First-principles data

[DFT (r2SCAN)] ε-FeSi-type NiSi, Rh_Ni, 1 out of 16: lattice constant a = 4.479 Å, mean distance from the doped site to its 7 nearest neighbours = 2.448 Å, change in volume per atom = 0.989 %
[DFT (PBEsol)] GdCuAl4Ge2 (C2/m): lattice constant a = 7.133 Å, lattice constant b = 4.121 Å, lattice constant c = 10.43 Å, density = 5.276 g/cm³, mean distance to the nearest neighbour = 2.540 Å, mean distance from Cu to its 8 nearest neighbours = 2.473 Å
[r2SCAN+rVV10] BaTl2S2 (R-3m), Zn substituting for Tl, 1 in 14: lattice constant a = 4.401 Å, lattice constant c = 26.99 Å, mean distance from the doped site to its 3 nearest neighbours = 2.422 Å, change in volume per atom = -2.330 %
[DFT (r2SCAN)] cubic Laves phase NbCo2, Sb_Nb, 1 out of 8: lattice constant a = 6.687 Å, mean distance from the doped site to its 16 nearest neighbours = 2.836 Å, change in volume per atom = 0.589 %
[DFT (r2SCAN)] Ga3AlSb4 (Pm): lattice constant a = 7.143 Å, lattice constant b = 4.329 Å, lattice constant c = 7.498 Å
[DFT (r2SCAN)] Sc5Co2Te (Fmmm): lattice constant a = 9.665 Å, lattice constant b = 9.668 Å, lattice constant c = 13.60 Å
[DFT (r2SCAN)] ZrW13B14 (C2): lattice constant a = 11.39 Å, lattice constant b = 8.507 Å, lattice constant c = 7.086 Å
[DFT (r2SCAN)] Ca2RhAgN (P4/mmm), Zr_Ca, 1 out of 12: lattice constant a = 4.967 Å, lattice constant c = 3.814 Å, mean distance from the doped site to its 2 nearest neighbours = 2.233 Å, change in volume per atom = -1.676 %
[DFT (r2SCAN)] TaNb5C6 (P-3m1), S_C (site 3 of 3), 1 out of 24: lattice constant a = 3.185 Å, lattice constant c = 15.63 Å, mean distance from the doped site to its 6 nearest neighbours = 2.485 Å, change in volume per atom = 1.943 %
[DFT (r2SCAN)] Sr2Ir2InSi (P4mm): lattice constant a = 4.349 Å, lattice constant c = 7.722 Å
[DFT (PBEsol)] CrIr3 (Pm-3m), Nb substituting for Ir, 8.33% Nb: lattice constant a = 3.797 Å, mean distance from the doped site to its 12 nearest neighbours = 2.712 Å, change in volume per atom = 1.608 %
[hybrid DFT (HSE06)] Si3Ge2Sn (Cm): lattice constant a = 13.36 Å, lattice constant b = 4.018 Å, lattice constant c = 5.708 Å, density = 4.172 g/cm³, mean distance to the nearest neighbour = 2.418 Å, β of the conventional cell = 115.2 °
[DFT (r2SCAN)] SrSi2-type BaSi2, N_Si, 12.5% N substitution: lattice constant a = 6.588 Å, mean distance from the doped site to its 3 nearest neighbours = 1.994 Å, change in volume per atom = -6.655 %
[DFT (r2SCAN)] ZnTe (F-43m), Hf_Zn, 25% Hf substitution: lattice constant a = 6.260 Å, mean distance from the doped site to its 4 nearest neighbours = 2.803 Å, change in volume per atom = 7.361 %
[DFT (r2SCAN)] CaCo4Cu3O12 (Im-3): lattice constant a = 7.142 Å [observed: a = 7.123 Å]
[DFT (r2SCAN)] La3Ag5Zn6 (C2/m): lattice constant a = 14.21 Å, lattice constant b = 9.463 Å, lattice constant c = 4.505 Å
[DFT (r2SCAN)] Cd2Hg4S3Se3 (Cm): lattice constant a = 18.57 Å, lattice constant b = 4.284 Å, lattice constant c = 8.565 Å, density = 6.814 g/cm³, mean distance to the nearest neighbour = 2.597 Å, β of the conventional cell = 103.3 °
[hybrid DFT (HSE06)] zinc-blende CdS (F-43m): lattice constant a = 5.886 Å, density = 4.706 g/cm³, mean distance to the nearest neighbour = 2.549 Å, mean distance from Cd to its 4 nearest neighbours = 2.549 Å [observed: a = 5.82 Å (zincblende, 300 K), density 4.82 g/cm³ (cubic)]
[DFT (PBEsol)] Cr2GaC MAX phase (P63/mmc), Mn_Cr, 1 out of 16: lattice constant a = 2.835 Å, lattice constant c = 12.37 Å, mean distance from the doped site to its 3 nearest neighbours = 1.937 Å, change in volume per atom = 0.145 %
[DFT (r2SCAN)] Chevrel-phase Mo3Se4, Te_Se (3-fold site), 1 out of 16: lattice constant a = 9.828 Å, lattice constant c = 11.28 Å, mean distance from the doped site to its 3 nearest neighbours = 2.739 Å, change in volume per atom = 0.576 %
[hybrid DFT (HSE06)] NaBa4Ta3O12 (Im-3m): lattice constant a = 8.276 Å, density = 7.658 g/cm³, mean distance to the nearest neighbour = 2.168 Å, mean distance from Ba to its 12 nearest neighbours = 2.929 Å
[DFT (r2SCAN)] Li2CuAsS4 (I-42m), Cd_Li, 1 out of 8: lattice constant a = 5.334 Å, lattice constant c = 11.12 Å, mean distance from the doped site to its 4 nearest neighbours = 2.519 Å, change in volume per atom = 2.826 %
[DFT (r2SCAN)] In3GaBi4 (P-43m): lattice constant a = 6.458 Å
[DFT (PBEsol)] Ca3Ni8In (R3m), Mn substituting for Ni (site 3 of 4), 12.5% Mn: lattice constant a = 4.953 Å, lattice constant c = 24.59 Å, mean distance from the doped site to its 6 nearest neighbours = 2.470 Å, change in volume per atom = 2.369 %
[DFT (PBEsol)] L10 NiFe (P4/mmm), Cd_Fe, 1 out of 16: lattice constant a = 2.496 Å, lattice constant c = 3.536 Å, mean distance from the doped site to its 12 nearest neighbours = 2.572 Å, change in volume per atom = 2.279 %
[DFT (r2SCAN)] SrRh2Zn2 (Fmmm), In_Zn (5-fold site), 1 out of 12: lattice constant a = 6.047 Å, lattice constant b = 6.051 Å, lattice constant c = 21.02 Å, mean distance from the doped site to its 5 nearest neighbours = 2.668 Å, change in volume per atom = 1.861 %
[DFT (PBEsol)] CaPd3Si2 (Imm2), Al_Si (site 2 of 2), 1 out of 12: lattice constant a = 7.154 Å, lattice constant b = 9.779 Å, lattice constant c = 5.662 Å, mean distance from the doped site to its 7 nearest neighbours = 2.572 Å, change in volume per atom = 0.305 %
[DFT (r2SCAN)] Mg2Pt5Au (Pbam): lattice constant a = 5.591 Å, lattice constant b = 11.19 Å, lattice constant c = 3.960 Å
[DFT (r2SCAN)] GeSi3 (P3m1), B_Si (site 3 of 6), 1 out of 24: lattice constant a = 3.826 Å, lattice constant c = 12.69 Å, mean distance from the doped site to its 4 nearest neighbours = 2.106 Å, change in volume per atom = -2.821 %
[DFT (r2SCAN)] Hf6FeGe2 (P31m): lattice constant a = 7.519 Å, lattice constant c = 3.464 Å
[DFT (r2SCAN)] BaMg2AgSi (Fmm2): lattice constant a = 6.468 Å, lattice constant b = 6.484 Å, lattice constant c = 11.99 Å, density = 4.253 g/cm³, mean distance to the nearest neighbour = 2.871 Å, mean distance from Ag to its 5 nearest neighbours = 2.852 Å
[DFT (r2SCAN)] HfPdAgIn (F-43m), Cd_In, 1 out of 8: lattice constant a = 6.621 Å, mean distance from the doped site to its 8 nearest neighbours = 2.865 Å, change in volume per atom = -0.205 %